Calculated properties

Within DFT-PBEsol, a (010) slab of Co2TaB4 [Immm, #71] (7.8 Å slab) is found to have a work function φ of 5.09 eV.
A (0001) slab of hcp calcium metal [P63/mmc, #194] (12.8 Å slab) was studied in OFR2, where its work function φ equals 3.12 eV. Experimentally, Ca (Fm-3m) has a work function of 2.87 eV.
A (11-20) film of AlAuTi (~11 Å thick) was studied in DFT-PBEsol, where its work function φ equals 4.59 eV.
Within r²SCAN+SOC, a (010) slab of PdTeSe [P21/m, #11] (5.9 Å slab) is found to have a work function φ of 5.17 eV.
A (100) slab of Rh2Mo [Pnma, #62] (7.1 Å slab) was studied in r²SCAN+D3(BJ), where its work function φ equals 4.69 eV.
A (110) slab of CoLaSrH6 [F-43m, #216] (7.7 Å slab) was studied in DFT-PBEsol, where its work function φ equals 2.85 eV.
Within SOGGA, a (100) slab of RhCaAsF [P4/nmm, #129] (10.0 Å slab) is found to have a work function φ of 3.68 eV.
A (010) slab of InLa2Ge [Amm2, #38] (6.9 Å slab) was studied in r²SCAN+D3(BJ)-ATM (remark: doubtful: the cell's symmetry or starting geometry may have kept it from a lower structure), where its work function φ equals 3.25 eV.
A (100) slab of Bi2Ca3NaH [Immm, #71] (11.5 Å slab) was studied in vdW-DF-cx, where its work function φ equals 3.42 eV.
Within BLYP, the (100) surface of Ir3Se2Te4 [C2/m] (9.7 Å film) is found to have a work function φ of 4.33 eV.
A (111) slab of Ni6Pd2N [Fm-3m, #225] (12.7 Å slab) was studied in r²SCAN+rVV10, where its work function φ equals 5.27 eV.
A (001) slab of Ni5Pt6Mn [P2/m, #10] (19.4 Å slab) was studied in HISS (remark: doubtful: the cells may be in different spin or electronic states, so their differences needn't come from the stated change), where its work function φ equals 4.78 eV.